Computed values

Ni3Se4O10Cl2 (C2/m), Sb substituting for Se, 1 in 8 by HSE06 (remark: not the ground state) -> theoretical widest gap in the density of states around EF 2.644 eV, theoretical E_LUMO − E_HOMO 1.528 eV, total magnetic moment per cell 11 Bohr magnetons, highest spin magnetic moment among all atomic sites 1.747 Bohr magnetons
MgCd₅SeTe₅ (Pm), Br_Se defect, substitution level 1/4 by N12 -> theoretical widest gap in the density of states around EF 0.647 eV, theoretical E_LUMO − E_HOMO 0.000 eV
Mg₂Cd₄SeTe₅ (Pmm2) by HSE06 -> theoretical widest gap in the density of states around EF 1.919 eV, theoretical E_LUMO − E_HOMO 1.919 eV
ScBiO₃ (R-3) by DD-RSH-CAM -> theoretical widest gap in the density of states around EF 3.955 eV, theoretical E_LUMO − E_HOMO 3.955 eV
stannite Cu₂CdSnTe₄, S_Te defect, doped with 6.25% sulfur by r2SCAN -> theoretical widest gap in the density of states around EF 0.369 eV, theoretical E_LUMO − E_HOMO 0.130 eV
MgHgS2 (P1) by HISS -> theoretical widest gap in the density of states around EF 2.518 eV, theoretical E_LUMO − E_HOMO 2.518 eV
Ga8TeSe5S2 (P1), Cd substituting for Ga (site 6 of 8), 1 in 16 by HSE12s -> theoretical widest gap in the density of states around EF 0.920 eV, theoretical E_LUMO − E_HOMO 0.000 eV
In₃AlN₄ (P3m1) by HSEsol -> theoretical widest gap in the density of states around EF 0.920 eV, theoretical E_LUMO − E_HOMO 0.920 eV
Y₂Si₂O₇ (P2₁/m), Br_O defect (site 3 of 5), substitution level 1/28 by HSE06 -> theoretical widest gap in the density of states around EF 3.701 eV, theoretical E_LUMO − E_HOMO 1.705 eV, total magnetic moment per cell 1 Bohr magnetons, highest spin magnetic moment among all atomic sites 0.057 Bohr magnetons
Hf₃S₂SeTe₃, V_Se⁰ defect in a sheet, periodic cell with 36 atoms by r2SCAN (remark: doubtful) -> theoretical widest gap in the density of states around EF 0.576 eV
chalcopyrite AgAlS₂ by r2SCAN+rVV10 -> theoretical widest gap in the density of states around EF 2.496 eV, theoretical E_LUMO − E_HOMO 2.496 eV; vs measured: band gap 3.13 eV (chalcopyrite)
Ba₂LaRuO₆ (P-1), P_Ru defect, substitution level 1/4 by r2SCAN (remark: not the ground state) -> theoretical widest gap in the density of states around EF 1.077 eV, theoretical E_LUMO − E_HOMO 1.077 eV
Hf₂Sn₂S₇Se (Pm) by SOGGA11 -> theoretical widest gap in the density of states around EF 0.417 eV, theoretical E_LUMO − E_HOMO 0.417 eV
2H-BaNiO3 (P63/mmc), Au substituting for Ni, 1 in 6 by M06-SX (remark: doubtful) -> theoretical widest gap in the density of states around EF 1.779 eV
NiIn₂SnO₆ (R3) by BEEF-vdW -> theoretical widest gap in the density of states around EF 0.533 eV, theoretical E_LUMO − E_HOMO 0.533 eV
hexagonal Rb₂GeF₆ (P6₃mc), Ba_Rb defect (site 1 of 2), substitution level 1/8 by PBEsol (remark: doubtful: the cell isn't fully relaxed) -> theoretical widest gap in the density of states around EF 4.096 eV, theoretical E_LUMO − E_HOMO 0.000 eV
BaPbF₆ (R-3m), O_F defect, doped with 4.17% oxygen by HSE06 -> theoretical widest gap in the density of states around EF 4.059 eV, theoretical E_LUMO − E_HOMO 4.059 eV, total magnetic moment per cell 1 Bohr magnetons, highest spin magnetic moment among all atomic sites 0.916 Bohr magnetons
FeZrBr₆ (C2/m), In_Fe defect, substitution level 1/4 by r2SCAN0 -> theoretical widest gap in the density of states around EF 3.104 eV, theoretical E_LUMO − E_HOMO 0.685 eV, total magnetic moment per cell 3 Bohr magnetons, highest spin magnetic moment among all atomic sites 3.748 Bohr magnetons
stannite Cu2ZnGeS4 (I-42m), Bi substituting for Ge, 1 in 4 by r2SCAN+rVV10 -> theoretical widest gap in the density of states around EF 0.491 eV, theoretical E_LUMO − E_HOMO 0.000 eV; vs measured: undoped Cu2ZnGeS4 (stannite, I-42m): band gap 2.25 eV (300 K, direct)
Cd₃HgSe₄ (Pm), V_Se⁰ defect (site 3 of 4), periodic cell with 32 atoms by DD-RSH-CAM -> theoretical widest gap in the density of states around EF 2.112 eV, theoretical E_LUMO − E_HOMO 2.112 eV
MgCd3S4 (P3m1), Be substituting for Mg, 1 in 4 by RS-DDH -> theoretical widest gap in the density of states around EF 2.744 eV, theoretical E_LUMO − E_HOMO 2.744 eV
Hf₃TiS₇Se (Cm), V_S⁰ defect (site 3 of 7), periodic cell with 36 atoms by LDA -> theoretical widest gap in the density of states around EF 0.726 eV, theoretical E_LUMO − E_HOMO 0.000 eV
Al₆AsSb₅ (Cm), As_Sb⁰ defect (site 5 of 5), periodic cell with 48 atoms by HSE06 -> theoretical widest gap in the density of states around EF 1.470 eV, theoretical E_LUMO − E_HOMO 1.470 eV
α-cristobalite SiO₂ (P4₁2₁2), Siᵢ⁰ defect, periodic cell with 24 atoms by DD-r2SCANH (remark: doubtful) -> theoretical widest gap in the density of states around EF 4.726 eV; vs measured: undoped SiO2 (P3221): optical gap 9.65 eV (low-loss EELS onset)
breyite (CaSiO₃) by HISS -> theoretical widest gap in the density of states around EF 7.638 eV, theoretical E_LUMO − E_HOMO 7.638 eV
Ni₂SiO₄ spinel, C_O defect, doped with 12.5% carbon by HSE06 (remark: doubtful) -> theoretical widest gap in the density of states around EF 1.507 eV, theoretical E_LUMO − E_HOMO 1.507 eV, total magnetic moment per cell 6 Bohr magnetons, highest spin magnetic moment among all atomic sites 1.718 Bohr magnetons
Sr₂AsI (R-3m), La_Sr defect, substitution level 1/14 by PBEsol -> theoretical widest gap in the density of states around EF 1.226 eV, theoretical E_LUMO − E_HOMO 0.000 eV
Cd5ZnTe6 (I222), Sb substituting for Te (next to 3 Cd and 1 Zn), 1 in 12 by HSE06 -> theoretical widest gap in the density of states around EF 0.812 eV, theoretical E_LUMO − E_HOMO 0.000 eV
Cd₅Hg₂ZnS₈ (P1), Hg_Cd⁰ defect (site 4 of 5), periodic cell with 32 atoms by GW (G0W0@r2SCAN) -> theoretical widest gap in the density of states around EF 1.333 eV, theoretical E_LUMO − E_HOMO 1.333 eV
RhSi3As2 (P1), Fe substituting for Rh (site 2 of 2), 1 in 6 by HSE06 -> theoretical widest gap in the density of states around EF 0.923 eV, theoretical E_LUMO − E_HOMO 0.923 eV, total magnetic moment per cell 1 Bohr magnetons, highest spin magnetic moment among all atomic sites 1.731 Bohr magnetons
Sc2InN3 (P2/m), neutral In-on-Sc antisite (site 1 of 3), 24-atom cell by HSE06 -> theoretical widest gap in the density of states around EF 2.457 eV, theoretical E_LUMO − E_HOMO 2.457 eV
TiMnCoGe (F-43m), Ga_Ge defect, substitution level 1/8 by HSE06 -> theoretical widest gap in the density of states around EF 1.026 eV, theoretical E_LUMO − E_HOMO 0.000 eV